Computed values

1. γ-Ga in #63: r2SCAN volume per atom 18.2 Å3/atom [lab value: volume 18.63 Å³/atom (220 K, diffraction)]
2. neodymium chromium boride (NdCrB4) in #55, spin polarization neglected: r2SCAN volume per atom 10.4 Å3/atom